Cd3ZnTe3S (space group #25), +1% uniaxial deformation along [001]
functional: Stillinger-Weber (force field)
energy relative to the unstrained cell: 0.443 meV/atom
uniaxial stress, positive in tension: 0.475 GPa

cobalt monosilicide (space group #71), under +3.38% shear between [010] and [001]
functional: DFT-r2SCAN
remark: without LO-TO splitting
highest zone-center phonon: 535 cm⁻¹
experimental value: unstrained CoSi (P213): highest zone-centre phonon 420 cm⁻¹ (single crystal, infrared reflectivity)

Ni5AgSn2 (space group #38)
functional: HISS
theoretical band gap: 0.0 eV

RhNi2Sn (space group #123)
functional: HSEsol
density of states within about 0.2 eV of the Fermi level: 0.241 states/eV per atom
spin polarisation near the Fermi level: -27.96 %
largest spin moment on one atom: 0.657 μB

SrMgO4 (space group C2)
functional: DFT-r2SCAN
remark: without LO-TO splitting
highest zone-center phonon: 875 cm⁻¹

NbPt2 (space group Immm)
functional: MS-PBEl
density of states within about 0.2 eV of the Fermi level: 0.504 states/eV per atom
mean Fermi velocity: 6.475 10⁵ m/s

SnGeS2 (space group #8)
functional: DFT-PBEsol
shear modulus (Hill average): 29.86 GPa
Young's modulus (Hill average): 74.53 GPa
Poisson's ratio (Hill average): 0.248
longitudinal speed of sound in a polycrystal: 4.247 km/s
transverse speed of sound in a polycrystal: 2.458 km/s
elastic Debye temperature: 292.3 K

TlCuHfSe3 (space group #63)
functional: DFT (LDA)
remark: doubtful: it includes the strain energy of another functional's geometry
formation energy: -0.8 eV per atom

L10 AuCu (space group P4/mmm)
functional: revTPSS
volume: 14 Å³ per atom
experimental value: volume 14.39 Å³/atom (diffraction)

KMgPCl6 (space group P312)
functional: DFT-HSE06
theoretical smallest direct gap: 4.101 eV

Ga3AlNSb3 (space group #25)
functional: PET-MAD-S 1.6 (machine-learned potential)
remark: without LO-TO splitting
highest zone-center phonon: 388 cm⁻¹

ZrMo3CN3 (space group #38)
functional: DFT-PBEsol
lowest optical phonon at the zone centre (negative if imaginary): 131.8 cm⁻¹

Si2Se3 (space group #166)
functional: rVV10
volume: 22 Å³ per atom

CsLi2Sb (space group #38)
functional: DFT (LDA)
volume: 30 Å³ per atom

SrSn5Te6 (space group #12)
functional: PET-OMat-S (machine-learned potential)
volume: 34 Å³ per atom

KBiTi2O6 (space group #25)
functional: HSE06+BSE
binding energy of the lowest direct exciton: 0.895 eV
energy of the lowest bright exciton: 4.288 eV
refractive index at 589 nm with excitons: 2.350